rVV10 predicts that cubic Pd3Ge (Fm-3m) (at p = 15 GPa) has a volume of 14.3 Å³ per atom.
DFT (PBEsol) predicts that LaScO3 (P3m1) has a volume of 13.6 Å³ per atom. In the lab, LaScO3 (Pnma) shows a volume of 13.31 Å³/atom (diffraction).
MACE-MPA-0 (machine-learned potential) predicts that tetragonal PbZnSSe (P4/mmm) has a volume of 23.8 Å³ per atom.
DFT (PBE) gives CoAgAl (I4mm) (+1.6% uniaxial strain along [001]) a volume of 14.0 Å³ per atom.
DFT (PBEsol) gives CsBMo2O8 (P-3m1) a volume of 16.4 Å³ per atom.
DFT (PBEsol) gives ZnHgSSe (Pmm2) (-3% biaxial strain in the (001) plane) a volume of 23.3 Å³ per atom.
r2SCAN+D3(BJ) gives monoclinic ordered Sb2Se0.5Te2.5 (Cm) (at p = 4 GPa) a volume of 28.5 Å³ per atom.
DFT (PBE) gives alpha-Ti (P63/mmc) (at 16 GPa) a volume of 15.5 Å³ per atom. Experiment gives Ti (P63/mmc) at ambient pressure a volume of 17.66 Å³/atom (diffraction).
DFT (r2SCAN) predicts that monoclinic VCuCl2F (C2/m) (at p = 1.5 GPa) has a volume of 17.3 Å³ per atom.
DFT (PBEsol) predicts that Cs2LiGaH4F2 (C2/m) (-1% uniaxial strain along [001]) has a volume of 15.7 Å³ per atom.
DFT (PBE) gives orthorhombic Ag3AuCu2Sn2 (Amm2) ((001) biaxial strain, ε = -1.5%) a volume of 18.0 Å³ per atom.
SevenNet-l3i5 (machine-learned potential) gives rhombohedral PtFe3 (R-3m) a volume of 13.3 Å³ per atom. Experiment gives PtFe3 (Pm-3m) a volume of 14.49 Å³/atom (diffraction).
DFT (PBEsol) gives WNb2 (Fmmm) a volume of 16.8 Å³ per atom.
DFT (PBEsol) predicts that paraelectric hexagonal YMnO3 (P63/mmc) has a volume of 12.3 Å³ per atom. In experiments on YMnO3 (P63cm), the volume is 12.41 Å³/atom (293 K, diffraction).
PBE+D4 gives orthorhombic B4N3P (Imm2) a volume of 10.4 Å³ per atom.
PBE+D3(BJ) predicts that trigonal TiMoSe2Te2 (P3m1) has a volume of 22.7 Å³ per atom.